RuB2 in #59 was studied in r2SCAN, where its electron-phonon resistivity at 300 K equals 28.0 micro-ohm cm. When it is measured, the resistivity is 22.5 μΩ cm (orthorhombic layered, puckered boron honeycomb, 315 K, electrical transport). Te2O5 in #4 was studied in r2SCAN (remark: signs depend on the cell's orientation), where its ionic contribution to the Pockels coefficient r22 equals 2.60 pm/V, its ionic contribution to the Pockels coefficient r43 equals 2.34 pm/V, its ionic contribution to the Pockels coefficient r32 equals 2.04 pm/V, its ionic contribution to the Pockels coefficient r41 equals -0.48 pm/V, its ionic contribution to the Pockels coefficient r63 equals 0.43 pm/V and its ionic contribution to the Pockels coefficient r52 equals 0.60 pm/V. Within r2SCAN + spin-orbit coupling, holes in Sr2ZnWO6 in #87 is found to have a S (600 K, doping 1e+18 cm⁻³) of 782 μV K⁻¹, a S (600 K, doping 1e+19 cm⁻³) of 584 μV K⁻¹, a S (600 K, doping 1e+20 cm⁻³) of 386 μV K⁻¹ and a S (600 K, doping 1e+21 cm⁻³) of 196 μV K⁻¹. Within r2SCAN + spin-orbit coupling, electrons in ZrSeS in #156 (remark: The undoped crystal's own electrons and holes change the coefficient by 10 μV/K or more up to 10¹⁹ per cm³ at 900 K, and the second set's often at heavier doping and lower temperature too. Those values hang on the gap, and on giving electrons and holes the same relaxation time. r2SCAN usually makes a gap too narrow. HSE06 gives these bands a gap of 1.19 eV) is found to have a S (900 K, doping 1e+18 cm⁻³) of -202 μV K⁻¹, a S (900 K, doping 1e+19 cm⁻³) of -525 μV K⁻¹, a S (900 K, doping 1e+20 cm⁻³) of -361 μV K⁻¹ and a S (900 K, doping 1e+21 cm⁻³) of -177 μV K⁻¹.